* ZrGaAl2 [I4/mmm], neutral Al-on-Zr antisite, 36-atom cell: r2SCAN+SOC DOS within ~0.4 eV of E_F 0.296 states/eV per atom
* Sr₃Au₂Pb₄ [C2/m]: MACE-MPA-0 (machine-learned potential) Voigt–Reuss–Hill shear modulus 11.23 GPa, aggregate Young's modulus Y (VRH) 30.08 GPa, highest zone-center phonon frequency of the computed cell 108.7 cm⁻¹, Hill-averaged Poisson ratio 0.339, v_L (polycrystal) 2.295 km/s, transverse acoustic velocity v_T in polycrystalline form 1.132 km/s
* Nb₅IrRh₄ [P4/mmm]: PBEsol E_form -0.45 eV/atom
* AgCoCl₃, freestanding sheet: r2SCAN+rVV10 maximum local spin moment 2.551 μB
* ZrGeO₄ [P4/nbm]: rigid-ion Morse (force field) bulk modulus 262 GPa; vs expt.: ZrGeO4 (I41/a): bulk modulus = 238 GPa (high-pressure angle-dispersive powder X-ray diffraction)
* Y3Pd2Sn3 [P-62m], (10-10) surface, 19.6 Å film: PBEsol work function Φ 3.59 eV
* HfZr₂S₃Se₃ [Cm], freestanding sheet, 1 layer: HSE06+D3(BJ) (remark: doubtful) valence band maximum below the vacuum level 6.37 eV
* K₆MnTe₄ [P6₃mc]: HSE06 theoretical maximum gap around the Fermi energy 2.347 eV, theoretical E_LUMO − E_HOMO 2.347 eV, maximum local spin moment 4.611 μB